* rock-salt SnSe in Fm-3m, (001) surface, 6.0 Å film: r²SCAN average nearest-neighbor distance 2.686 Å, height difference between the highest and lowest nuclei in the film 2.862 Å, minimum interatomic distance 2.686 Å
* Mo$_3$TlTe$_3$ in P6$_3$/m, (10$\bar{1}$0) face, 8.4-Å-thick slab: rSCAN (remark: doubtful: it includes the strain energy of another functional's geometry) surface energy 0.12 J m-2
* ZrTe$_2$O$_8$ in P$\bar{3}$m1: PBE+D3(BJ) static dielectric constant ε$_0$ 14.4
* linnaeite (Co$_3$S$_4$): vdW-DF-cx DOS within ~0.4 eV of E$_F$ 0.652 states/eV per atom
* monoclinic Pt₃TeSSe₄ in Cm: GGA-PBEsol minimum interatomic distance 2.397 Å
* Hf$_3$ZrSi$_4$Se$_4$ in I4mm: GGA-PBEsol average volume per atom 17.8 Å3/atom
* WMoSe4 in Pmma: HSE06@PBE calculated E$_{gap}$ 1.20 eV; vs measured: Mo0.5W0.5Se2 (monolayer, P63/mmc): optical gap = 1.65 eV (monolayer, 12 K, photoluminescence)
* WMo$_2$S$_3$Se$_3$ in Cm: PBE+D3(BJ) calculated largest eigenvalue gap in the neighborhood of the Fermi level 0.832 eV, calculated energy gap between occupied and unoccupied states 0.832 eV
* Al3As2Sb in P3m1, (11-20) surface, 8.3 Å film: GGA-PBEsol calculated E$_{gap}$ 0.81 eV
* AlN, (10$\bar{1}$0) face, 10.8-Å-thick slab: GGA-PBEsol EA 3.03 eV; vs measured: AlN (P63mc): electron affinity = 1.9 eV
* Ga$_5$AsSb$_4$ in Imm2: GGA-PBE formation energy from the elements -0.19 eV/atom
* rhombohedral LiNO₃ in R3̄c, #167: GGA-PBEsol calculated E$_{gap}$ 2.99 eV
* NiHg2CdPb2 in R-3m: GGA-PBE DOS within ~0.2 eV of E$_F$ 0.464 states/eV per atom
* BeZn$_2$SSe$_2$ in P3m1, (11$\bar{2}$0) face, 5.7-Å-thick slab: r²SCAN surface energy 0.39 J m-2
* 3R-MoSe$_2$, isolated sheet, 1 monolayer: TPSS hole effective mass (harmonic mean over directions) 0.656 m0
* fcc Ru, (110) face, 6.7-Å-thick slab: GGA-PBE DOS within ~0.2 eV of E$_F$ 1.237 states/eV per atom
* In$_2$GaAlO$_6$ in R3, Ge at the Ga position, substitution level 1/4: GGA-PBE unit-cell parameter a 5.283 Å, length of lattice vector c 13.78 Å, avg. dopant–NN distance (6 neighbors) 1.978 Å, ΔV$_{atom}$/V$_{atom}$ 0.618 %
* In4PAs2Sb in Cmmm, neutral P-on-In antisite (next to 2 As, 2 P and 2 Sb), 32-atom cell, from the pure elements: PET-OMat-S (machine-learned potential) E$_{form}$ 0.33 eV
* CdSnP$_2$ in R3m, In at the Cd position, substitution level 1/7: PBE+D3(BJ) (remark: doubtful: the average over energy may be far from the value at the Fermi level itself, and can even change the other way) DOS within ~0.4 eV of E$_F$ 0.155 states/eV per atom
* PdNiGeSi in P2$_1$/m, neutral vacancy on the Ni sublattice, relative to the pure elements, supercell of 32 atoms: r²SCAN (remark: doubtful: it includes the strain energy of another functional's geometry) E$_{form}$ 1.37 eV
* La2TaSbO8 in Cm: SevenNet-0 (machine-learned potential) (remark: doubtful: the cell and its end members may not have kept one structure) mixing enthalpy with respect to Cmc21 LaTaO$_4$ and Cmc21 LaSbO$_4$ -4.169 meV atom⁻¹
* Al2SeS, sheet: DFT-LDA EA 4.10 eV
* NaBiO$_2$ in C2/c, (001) face, 4.8-Å-thick slab: GGA-PBE surface energy 0.26 J m-2
* ZrSiC$_2$ in P3m1: r2SCAN+rVV10 calculated largest eigenvalue gap in the neighborhood of the Fermi level 1.083 eV, calculated energy gap between occupied and unoccupied states 1.083 eV